DFT results

hexagonal Si₂Ge (P6₃/mmc, No. 194) was studied in DFT-PBEsol, where its electronic density of states near the Fermi level (within about 0.2 eV) equals 0.450 states/eV per atom.

Sn6Ge3Si (R3m) (-0.8% biaxial strain in the (0001) plane) was studied in DFT-PBE, where its electronic density of states near the Fermi level (within about 0.2 eV) equals 0.153 states/eV per atom, its ΔE vs. the undeformed cell equals 1.257 meV atom⁻¹ and its ⟨σ∥⟩ (tension positive) equals -0.735 GPa.

Within DFT-PBE, tetragonal CuZrSi₂ (P4/nmm, No. 129) is found to have an electronic density of states near the Fermi level (within about 0.2 eV) of 0.412 states/eV per atom.

rhombohedral Cd₂OSe (R3̄m, No. 166) was studied in DFT-PBEsol, where its electronic density of states near the Fermi level (within about 0.2 eV) equals 0.165 states/eV per atom and its avg. Fermi velocity vF equals 3.480 10⁵ m/s.

fluorite-type CuAl₂ was studied in WC, where its electronic density of states near the Fermi level (within about 0.2 eV) equals 0.283 states/eV per atom and its avg. Fermi velocity vF equals 11.36 10⁵ m/s.

orthorhombic Fe₂Sr₃O₅ (Immm, No. 71) was studied in optB86b-vdW, where its electronic density of states near the Fermi level (within about 0.2 eV) equals 0.503 states/eV per atom, its spin polarization P close to the Fermi level equals -69.84 % and its largest single-site spin moment (m_max) equals 2.283 μB. When it is measured, the ordered moment is 2.76 μB (for Fe, 1.4 K, neutron powder diffraction).

cubic AuCo₃ (Pm3̄m, No. 221) (+4.5% axial strain in the [111] direction) was studied in DFT-r2SCAN, where its electronic density of states near the Fermi level (within about 0.2 eV) equals 0.684 states/eV per atom, its avg. Fermi velocity vF equals 3.780 10⁵ m/s, its spin polarization P close to the Fermi level equals -61.84 % and its largest single-site spin moment (m_max) equals 1.965 μB.

Within DFT-PBEsol, trigonal PdPtSbCd (P3m1, No. 156) is found to have an electronic density of states near the Fermi level (within about 0.2 eV) of 0.455 states/eV per atom and an avg. Fermi velocity vF of 7.959 10⁵ m/s.

rhombohedral TaMo₂VC₄ (R3m, No. 160) (biaxially strained by -1.5% in the (101̄0) plane) was studied in DFT-PBE, where its electronic density of states near the Fermi level (within about 0.2 eV) equals 0.496 states/eV per atom, its ΔE vs. the undeformed cell equals 8.886 meV atom⁻¹ and its ⟨σ∥⟩ (tension positive) equals -9.490 GPa.

Within DFT-PBEsol, tetragonal CdAgSb₃ (I4mm, No. 107) (remark: doubtful) is found to have an electronic density of states near the Fermi level (within about 0.2 eV) of 0.470 states/eV per atom.

monoclinic Al₅Zn₂Cu₃ (Cm, No. 8) was studied in DFT (LDA), where its electronic density of states near the Fermi level (within about 0.2 eV) equals 0.250 states/eV per atom.

Within DFT-PBEsol, hexagonal MoNb₃N₄ (P6̄m2, No. 187) is found to have an electronic density of states near the Fermi level (within about 0.2 eV) of 0.273 states/eV per atom.

monoclinic Zr₃Hf₃O₂ (C2, No. 5) (biaxially strained by +1% in the (001) plane) was studied in DFT-PBE, where its electronic density of states near the Fermi level (within about 0.2 eV) equals 0.665 states/eV per atom, its ΔE vs. the undeformed cell equals 2.875 meV atom⁻¹ and its ⟨σ∥⟩ (tension positive) equals 2.570 GPa.

trigonal PtCoTe₂ (P3̄m1, No. 164) was studied in DFT-PBEsol, where its electronic density of states near the Fermi level (within about 0.2 eV) equals 0.763 states/eV per atom and its avg. Fermi velocity vF equals 4.033 10⁵ m/s.

Mn2AlB2 MAB phase (Cmmm) (+2.4% uniaxial strain along [100]) was studied in DFT-r2SCAN, where its electronic density of states near the Fermi level (within about 0.2 eV) equals 0.756 states/eV per atom, its spin polarization P close to the Fermi level equals -39.11 % and its largest single-site spin moment (m_max) equals 2.298 μB. When unstrained Mn2AlB2 (Cmmm) is measured, the ordered moment is 0.71 μB (for Mn, 1.6 K, neutron powder diffraction).

trigonal MoHf₂CN₂ (P3m1, No. 156) (biaxially strained by -1% in the (0001) plane) was studied in PBE+rVV10L, where its electronic density of states near the Fermi level (within about 0.2 eV) equals 0.343 states/eV per atom, its ΔE vs. the undeformed cell equals 3.263 meV atom⁻¹ and its ⟨σ∥⟩ (tension positive) equals -4.572 GPa.

orthorhombic RbB₂C₆ (Amm2, No. 38) (in the CsB₂C₆ lattice) was studied in DFT-r2SCAN, where its electronic density of states near the Fermi level (within about 0.2 eV) equals 0.218 states/eV per atom.

Within revPBE+D3(BJ), B2 MgAu (Pm-3m) is found to have an electronic density of states near the Fermi level (within about 0.2 eV) of 0.276 states/eV per atom and an avg. Fermi velocity vF of 13.49 10⁵ m/s.

Within r²SCAN+D3(BJ), 1T'-TaTe2 (C2/m) (-0.5% biaxial strain in the (001) plane) is found to have an electronic density of states near the Fermi level (within about 0.2 eV) of 0.353 states/eV per atom, a ΔE vs. the undeformed cell of 0.431 meV atom⁻¹ and a ⟨σ∥⟩ (tension positive) of -0.513 GPa.

Within DFT (LDA), NiAs-type PtSb (P63/mmc) is found to have an electronic density of states near the Fermi level (within about 0.2 eV) of 0.484 states/eV per atom and an avg. Fermi velocity vF of 7.369 10⁵ m/s.

orthorhombic IrTiGe₂ (Pmn2₁, No. 31) was studied in AM05, where its electronic density of states near the Fermi level (within about 0.2 eV) equals 0.624 states/eV per atom.

WC-type NbN (biaxially strained by +1.5% in the (0001) plane) was studied in LAK, where its electronic density of states near the Fermi level (within about 0.2 eV) equals 0.074 states/eV per atom.

Within DFT-PBEsol, TiNbCo6 (P4/mmm) is found to have an electronic density of states near the Fermi level (within about 0.2 eV) of 1.103 states/eV per atom.

Within revPBE, Ge-IV (at p = 3 GPa) is found to have an electronic density of states near the Fermi level (within about 0.2 eV) of 0.178 states/eV per atom.

orthorhombic NbPF (Cmmm, No. 65) was studied in PW91, where its electronic density of states near the Fermi level (within about 0.2 eV) equals 0.464 states/eV per atom.

omega-Zr (P6/mmm, No. 191) was studied in DFT-r2SCAN, where its electronic density of states near the Fermi level (within about 0.2 eV) equals 0.912 states/eV per atom and its avg. Fermi velocity vF equals 3.363 10⁵ m/s.

TaW (Imma) was studied in DFT-PBEsol, where its electronic density of states near the Fermi level (within about 0.2 eV) equals 0.690 states/eV per atom and its avg. Fermi velocity vF equals 5.707 10⁵ m/s.

Within DFT (LDA), hexagonal Mn₂SSe (P6̄m2, No. 187) (at p = 4 GPa) is found to have an electronic density of states near the Fermi level (within about 0.2 eV) of 0.826 states/eV per atom, an avg. Fermi velocity vF of 2.769 10⁵ m/s, a spin polarization P close to the Fermi level of -23.64 % and a largest single-site spin moment (m_max) of 2.285 μB.

Within DFT-r2SCAN, Zr3MoC4 (C2/m) (+4.5% uniaxial strain along [001]) is found to have an electronic density of states near the Fermi level (within about 0.2 eV) of 0.361 states/eV per atom, a ΔE vs. the undeformed cell of 30.85 meV atom⁻¹ and a uniaxial stress (tension positive) of 17.62 GPa.

hexagonal SnCdHf₄C₂ (P6̄m2, No. 187) was studied in DFT (LDA), where its electronic density of states near the Fermi level (within about 0.2 eV) equals 0.363 states/eV per atom.

Within r²SCAN+D3(BJ), trigonal TiSSe (P3̄m1, No. 164) is found to have an electronic density of states near the Fermi level (within about 0.2 eV) of 0.216 states/eV per atom, a VRH shear modulus G of 29.14 GPa, a Young's modulus E in the Hill approximation of 70.64 GPa, an elastic modulus C11 of 136.7 GPa, an elastic modulus C12 of 28.57 GPa and an elastic modulus C13 of 11.77 GPa.

Within rVV10, tetragonal Pd₂BaPSb (P4mm, No. 99) (in the BaPd₂PAs lattice) is found to have an electronic density of states near the Fermi level (within about 0.2 eV) of 0.397 states/eV per atom.